Calculated properties

Measurements on NiSi (Pnma) find a = 5.18, b = 3.34, c = 5.62 Å (diffraction, on the paper's own axes). With MS2, we obtain for MnP-type NiSi (Pnma) a lattice constant a of 5.115 Å, a unit cell dimension b of 3.350 Å and a lattice parameter c of 5.522 Å.
As measured, LaPO4 (P21/c) has an optical gap of 8.0 eV (host exciton creation energy near 10 K). With LC-ωPBE, we obtain for monazite LaPO4 (structure from r2SCAN relaxation) a calculated bandgap energy of 13.2 eV.